First-principles data

K2LaLuS4 in C2/m was studied in HSE06@PBE, where its calculated direct gap Eg,dir equals 3.518 eV.
Within r²SCAN, AgLaO2 in R-3m is found to have a cell volume per atom of 19.4 Å3/atom.
Ag5MnV in Cm was studied in PET-OMat-S (machine-learned potential) (remark: not the ground state), where its cell volume per atom equals 17.1 Å3/atom.
HgCaOS in P6_3mc was studied in GGA-PBEsol, where its CBM effective mass equals 0.17 mₑ.
HfPtS4 in P2/m (-2.4% biaxial strain in the (100) plane) was studied in GW (G0W0 from PBE), where its calculated bandgap equals 1.36 eV.
Within GGA-PBE, Pb2ZrTiO6 in Fm-3m (remark: doubtful) is found to have a CBM effective mass of 0.78 mₑ.
tetragonal diplatinum silicide (under biaxial strain of +1% in the (001) plane) was studied in revPBE, where its density of states within about 0.2 eV of the Fermi energy equals 0.301 states/eV per atom, its mean Fermi speed equals 9.002 10⁵ m/s, its E(ε) − E(0) equals 2.829 meV per atom and its average of the two in-plane principal stresses (tension taken as positive) equals 2.449 GPa.
A 2D slab of Mo2WTaSe8 was studied in GGA-PBE, where its density of states within about 0.2 eV of the Fermi energy equals 0.484 states/eV per atom.
Pd2NiSi6 in Immm was studied in LDA, where its density of states within about 0.2 eV of the Fermi energy equals 0.295 states/eV per atom.
ZnLiF3 in Cmcm was studied in PBEsol+D3(BJ), where its cell volume per atom equals 10.0 Å3/atom.
ZnTe in F-43m (+1.2% biaxial strain in the (001) plane) was studied in LDA, where its direction-averaged hole mass mh (harmonic mean) equals 0.177 mₑ, its E(ε) − E(0) equals 1.695 meV per atom and its average of the two in-plane principal stresses (tension taken as positive) equals 0.850 GPa. Experiment gives unstrained ZnTe (zincblende, F-43m) a hole mass of 0.6 m_e.
Within GFN1-xTB (tight binding), boron nitride (BN) in P6_3/mmc is found to have a minimum optical phonon frequency ω_min at the Γ point (imaginary modes negative) of 18.27 cm⁻¹.
Within GGA-PBEsol, ordered Cd0.25Zn0.75O in P3m1 (at the lattice parameters of MgZn3O4) (remark: without LO-TO splitting) is found to have a highest-frequency Γ mode without LO–TO splitting of 619 cm⁻¹.
ordered BaCd0.5Hg0.5S2 in Pmn2_1 was studied in MACE-MPA-0 (machine-learned potential) (remark: without LO-TO splitting), where its highest-frequency Γ mode without LO–TO splitting equals 313 cm⁻¹.
Within MACE-MPA-0 (machine-learned potential), ZnSc2GeO6 in P-6m2 is found to have a C44 of 62.55 GPa.
Within GGA-PBEsol, CdO in Fm-3m is found to have a bulk modulus of 146 GPa. In the lab, it shows a bulk modulus of 140 GPa.
Within LDA, TiSi7C8 in P3m1 (under biaxial strain of -4.5% in the (0001) plane) (remark: doubtful: the gap is so narrow that the bands may be inverted) is found to have a CBM effective mass of 1.86 mₑ.
ordered TaW0.5Mo0.5Si4 in Cmm2 (under biaxial strain of -1% in the (100) plane) was studied in MACE-MPA-0 (machine-learned potential), where its E(ε) − E(0) equals 5.411 meV per atom and its average of the two in-plane principal stresses (tension taken as positive) equals -6.346 GPa.
Within PBE0@PBE, a sheet of InGaS2 (on the lattice of InGaSe2) (remark: doubtful) is found to have an electron affinity of 4.47 eV.
CdAu2Pt2Ge in P-6m2 (under 1.5 GPa) was studied in GGA-PBE, where its cell volume per atom equals 17.2 Å3/atom.
Within GGA-PBEsol, Ga4AlN5 in R-3m (on the lattice of Sc4AlN5) is found to have a ⟨dNN⟩ of 2.190 Å and a ⟨d⟩ from the Ga site to its 6 NNs of 2.209 Å.
Within WC, monoclinic HfO2 in P21/c is found to have a CBM effective mass of 1.27 mₑ.
Within PBE0, CdZnGa4O8 in F-43m is found to have a calculated direct gap Eg,dir of 4.459 eV.
Within PBE+D3, In3P2As in Imm2 is found to have an E_form of -0.23 eV per atom.
Within optB86b-vdW, ordered Sn0.75Si0.25C in P-43m is found to have a minimum optical phonon frequency ω_min at the Γ point (imaginary modes negative) of 136.5 cm⁻¹.
Within PBE+U, MnKSb in P4/nmm is found to have a cell volume per atom of 31.5 Å3/atom. Experimentally, MnKSb (P4/nmm) has a volume of 29.00 Å³/atom (diffraction).
HfZrN2 in P3m1 was studied in AM05 (remark: doubtful: the k-mesh, or the interpolation on it, may be too coarse), where its density of states within about 0.4 eV of the Fermi energy equals 0.250 states/eV per atom.
Within GGA-PBE, NiMgO2 in P3m1 is found to have a direction-averaged hole mass mh (harmonic mean) of 1.568 mₑ and a maximum atom-resolved spin moment of 1.581 μB.
Within LDA, Zr3CN in R3c (under biaxial strain of -1% in the (10-10) plane) is found to have a density of states within about 0.2 eV of the Fermi energy of 0.737 states/eV per atom, an E(ε) − E(0) of 3.338 meV per atom and an average of the two in-plane principal stresses (tension taken as positive) of -3.858 GPa.
PbSnAu2Li4 in R3m was studied in WC, where its density of states within about 0.2 eV of the Fermi energy equals 0.259 states/eV per atom.
Within Stillinger-Weber (force field), Cd3ZnTe2Se2 in Amm2 (-1.2% uniaxial strain along [001]) is found to have an E(ε) − E(0) of 0.704 meV per atom and a uniaxial stress (+ tensile, − compressive) of -0.631 GPa.
Within GGA-PBEsol, TiCu in P-6m2 is found to have a density of states within about 0.2 eV of the Fermi energy of 1.091 states/eV per atom and a mean Fermi speed of 2.906 10⁵ m/s.